{"compound": "MgIn5O8", "space_group": "#216", "method": "DFT-r2SCAN", "volume [Å³ per atom]": 13.6}
{"compound": "double perovskite LiLa2SbO6(0 1 0) surface", "system": "5.7 Å thin film", "method": "DFT-PBEsol", "electron affinity [eV]": 3.18}
{"compound": "Ta5Rh4Pd(1 0 1) surface", "space_group": "#123", "system": "11.2 Å thin film", "method": "DFT-HSE06", "density of states within about 0.2 eV of the Fermi level [states/eV per atom]": 0.604}
{"compound": "La5TlSe3S", "space_group": "#8", "method": "DFT-r2SCAN", "energy of formation [eV per atom]": -1.95}
{"compound": "V2Ti2O7(0 1 0) surface", "space_group": "#2", "system": "10.0 Å thin film", "method": "DFT-r2SCAN", "electron affinity [eV]": 5.32}
{"compound": "IrCo5", "space_group": "#189", "system": "Zn_Co defect (next to 9 Co and 3 Ir), substitution level 1/30", "method": "r2SCAN+rVV10", "remark": "doubtful: it includes the strain energy of another functional's geometry", "substitution energy [eV]": 0.04}
{"compound": "Y2ScGa2", "space_group": "P4/mbm", "system": "neutral Ga vacancy, 30-atom cell", "method": "DFT-r2SCAN", "density of states within about 0.4 eV of the Fermi level [states/eV per atom]": 0.810}
{"compound": "BeAg2SnS4", "space_group": "#82", "method": "BEEF-vdW", "volume [Å³ per atom]": 22.1}
{"compound": "Sr3CaHf4O12", "space_group": "#6", "system": "Ta_Hf defect (site 1 of 2), substitution level 1/8", "method": "B3LYP", "calculated widest gap near the Fermi level [eV]": 4.234, "calculated gap between filled and empty levels [eV]": 1.332, "net spin moment of the cell [μB]": 1, "largest spin moment on one atom [μB]": 0.448}
{"compound": "La2MoO6", "space_group": "#142", "system": "W_Mo defect, substitution level 1/4", "method": "DFT-HSE06", "calculated widest gap near the Fermi level [eV]": 4.270, "calculated gap between filled and empty levels [eV]": 4.270, "expt.": "La2MoO6 (I41/acd): optical gap = 3.65 eV (at an unstated temperature, by reflection spectroscopy, on a powder)"}
{"compound": "AuCu2Sn3", "space_group": "#164", "system": "O_i× defect, 36-atom simulation cell", "method": "HSE12", "density of states within about 0.4 eV of the Fermi level [states/eV per atom]": 0.275}
{"compound": "Mn2Ge", "space_group": "I4/mmm", "system": "(001) surface, 6.1 Å film", "method": "DFT-r2SCAN", "remark": "doubtful: it includes the strain energy of another functional's geometry", "surface energy [J/m²]": 1.13}
{"compound": "silver orthosilicate (Ag4SiO4)", "space_group": "#86", "system": "(0 0 1) slab, 4.6 Å thin film", "method": "HSE12s", "calculated smallest direct gap [eV]": 1.719}
{"compound": "CaSi3", "space_group": "I4/mmm", "system": "Mg substituting for Ca (17-fold site), 1 in 16", "method": "DFT-r2SCAN", "lattice constant a [Å]": 7.206, "lattice constant c [Å]": 11.35, "mean distance from the doped site to its 17 nearest neighbours [Å]": 3.327, "change in volume per atom [%]": -0.577}
{"compound": "AuSnAs(11-20) surface", "space_group": "#156", "system": "7.8 Å thin film", "method": "DFT-PBEsol", "work function [eV]": 4.60}
{"compound": "Ti2RhC", "space_group": "#166", "system": "S_C defect, substitution level 1/7", "method": "DFT-HSE06", "density of states within about 0.4 eV of the Fermi level [states/eV per atom]": 0.421}
{"compound": "CoNiCuAl2", "space_group": "#156", "method": "vdW-DF2", "energy of formation [eV per atom]": -0.30}
{"compound": "AgCu4F8", "space_group": "#12", "system": "Ag_Cu× defect (site 1 of 2), 26-atom cell, chemical potentials of the pure elements", "method": "DFT-r2SCAN", "defect formation energy [eV]": 0.73}
{"compound": "yuanjiangite (AuSn)", "system": "W_Au defect, substitution level 1/16", "method": "SG4", "density of states within about 0.4 eV of the Fermi level [states/eV per atom]": 0.443}
{"compound": "Cd3HgTe4", "space_group": "P3m1", "system": "(11-20) surface, 11.5 Å film", "method": "PET-OMAD-S+D3(BJ) (machine-learned potential)", "surface energy [J/m²]": 0.43}
{"compound": "BaMg2Ag4", "space_group": "#139", "system": "Cd_Mg defect, substitution level 1/8", "method": "DFT-r2SCAN", "density of states within about 0.4 eV of the Fermi level [states/eV per atom]": 0.364}
{"compound": "V3Mo", "system": "(100)-oriented slab, film thickness ~9 Å, {100}-oriented with respect to the parent cubic axes", "method": "DFT-HSE06", "density of states within about 0.2 eV of the Fermi level [states/eV per atom]": 0.944}
{"compound": "Sc4BiTe3", "space_group": "I4/mmm", "system": "Mn substituting for Bi, 1 in 4", "method": "DFT-r2SCAN", "lattice constant a [Å]": 5.898, "lattice constant c [Å]": 11.89, "mean distance from the doped site to its 6 nearest neighbours [Å]": 2.443, "change in volume per atom [%]": -0.141}
{"compound": "CaMg4Au2", "space_group": "P42/mnm", "system": "(001) surface, 8.9 Å film", "method": "DFT-r2SCAN", "surface energy [J/m²]": 0.91}